Crystal; Space group; Functional; Remark; Result; expt.
CsTlTe2; I4/mcm; r2SCAN+rVV10; -; "shear modulus 10.4 GPa; Young's modulus 26.2 GPa"; -
BiMgS2Br; C2/m; HSE06; -; theoretical band gap 3.03 eV; -
NaMgBi; P4/nmm; PBE; -; "density 4.80 g/cm³; energy above competing phases -117 meV/atom; cohesive energy 2.12 eV/atom"; -
CuAs2O4; P42/mbc; r2SCAN+rVV10; the magnetic order is undecided; net magnetic moment 0.14 μB/atom; net moment = 0.15 μB/atom (at 1.85 K, by SQUID magnetometry, on randomly oriented crystals)